DFT results

Compound & Space group & System & observed & Method & Volume per atom [A^3/atom] \\
\hline
Li$_{6}$WO$_{6}$ & R$\bar{3}$, #148 & - & - & r²SCAN & 10 \\
Ni$_{2}$AuSn & P4/mmm, #123 & - & - & r²SCAN & 14 \\
ZrSiO$_{4}$ & P2, #3 & - & ZrSiO4 (I41/amd): volume = 10.94 Å³/atom (diffraction) & SevenNet-0+D3(BJ) (machine-learned potential) & 17 \\
Ga2Se3 & R-3m & - & Ga2Se3 (Cc): volume = 24.56 Å³/atom (diffraction) & vdW-DF-C09 & 22 \\
YNbC$_{2}$ & R$\bar{3}$m, #166 & - & - & MACE-MPA-0 (machine-learned potential) & 13 \\
GeSi$_{5}$C$_{6}$ & P3m1, #156 & - & - & GGA-PBEsol & 11 \\
Th$_{5}$Sb$_{3}$ & P6$_{3}$/mcm, #193 & - & - & PET-MAD-S 1.6 (machine-learned potential) & 30 \\
FeCo2Ni & P4/mmm & +1.2% biaxial strain in the (001) plane & - & GGA-PBEsol & 11 \\